Computed values

Crystal; Symmetry; System; Functional; Result; lab value
wurtzite SiGe; P63mc; -; rSCAN; ΔHf 0.04 eV/atom; -
CsTlPb2F6; R3; -; SevenNet-0 (machine-learned potential); atomic volume 22.5 Å^3/atom; -
gray antimony (Sb); -; at p = 3 GPa; DFT-PBEsol; "Tm 759.6 K; mean carrier speed at the Fermi energy 6.937 10⁵ m/s"; Sb (R-3m) at ambient pressure: melting point = 904 K (CRC Handbook value)
In₂AlGaSbAs₃; No. 160; -; DFT-PBE; atomic volume 28.3 Å^3/atom; -